{"compound": "BF3", "space_group": "P41212", "system": "scheme: MBD, parts: molecules", "method": "PBE+MBD", "atomic volume (PBE+MBD) [Å³/atom]": 14.86, "crystal lattice energy calculated with MBD-corrected PBE [kJ/mol]": 24.6, "experimental value": "BF3 (P-1): volume 14.54 Å³/atom (diffraction)"}